Compound; Symmetry; System; measured; Theory; Average volume per atom [Å³ per atom]
CsCl-type TlI; -; -; volume 36.99 Å³/atom (diffraction); LDA; 33.3
Cd7HgSe8; P3m1; -; -; PBEsol; 28.3
trigonal Ga2AlBAs4; P3m1, No. 156; -; -; PBEsol; 20.4
alpha-Pt2Si; -; -; volume 15.49 Å³/atom (diffraction); r2SCAN; 15.5
tetragonal AlZr2NbO8; I-4, No. 82; -2% uniaxial strain parallel to [001]; -; r2SCAN; 10.5
Cs2Zn2Cl3Br3; P-6m2; -1.2% biaxial strain in the (10-10) plane; -; PET-OMat-S (machine-learned potential); 31.6
rhombohedral Cs2CdSeSO6; R-3m, No. 166; R-3m chemical order, 100% hetero-pairs; -; PBEsol; 17.9
orthorhombic ordered ZnS0.25Se0.25Te0.5; Amm2, No. 38; -; -; PET-MAD-S 1.6+D3(BJ) (machine-learned potential); 24.3
orthorhombic Al3PAs2; Cmc21, No. 36; -; -; GFN1-xTB (tight binding); 21.5
monoclinic KHAs2O6; P21/c, No. 14; +2.4% (100) biaxial strain; unstrained KHAs2O6 (P21/c): volume 13.29 Å³/atom (293 K, diffraction); PET-OMat-S (machine-learned potential); 14.5
rutile SnO2; P42/mnm, No. 136; +3% uniaxial strain parallel to [001]; unstrained SnO2 (P42/mnm): volume 11.92 Å³/atom (diffraction); PBEsol; 12.3
BiInO2Te; I4mm; -; -; SevenNet-0 (machine-learned potential); 19.6
orthorhombic ZrTi2O6; C222, No. 21; at 1.5 GPa; -; PBEsol; 20.9
cubic PbTiO3; Pm-3m; -; PbTiO3 (P4mm): volume 12.62 Å³/atom (298 K, diffraction); vdW-DF-cx; 12.3
rhombohedral MgGeN2; R-3m, No. 166; -; -; PBEsol; 9.5
monoclinic IrPt2NiSi4; Pm, No. 6; -; -; r2SCAN; 14.1
orthorhombic ordered YRe2Si0.5Ge0.5C; Amm2, No. 38; at 12 GPa; -; r2SCAN; 15.0
ZrTiMoN3; P3m1; -; -; PBEsol; 10.3
orthorhombic ordered AlAs0.125P0.125Sb0.75; Amm2, No. 38; -; -; r2SCAN; 27.4
tetragonal ordered HfSn0.5Si0.5O4; I-4m2, No. 119; -3% (001) biaxial strain; -; PET-OMAD-S (machine-learned potential); 11.4
CuAu-I ordered InGaAs2; P-4m2; +1% uniaxial strain along [110]; -; PET-OMat-S (machine-learned potential); 26.8
rhombohedral GaP; R-3m, No. 166; +0.75% (0001) biaxial strain; unstrained GaP (F-43m): volume 20.24 Å³/atom (diffraction); PBE; 21.4
cubic Ni2MnIn; Pm-3m, No. 221; -; Ni2MnIn (Fm-3m): volume 13.96 Å³/atom (diffraction); SevenNet-0 (machine-learned potential); 14.0
monoclinic TiPtSe4; P2/m, No. 10; -; -; vdW-DF-cx; 21.7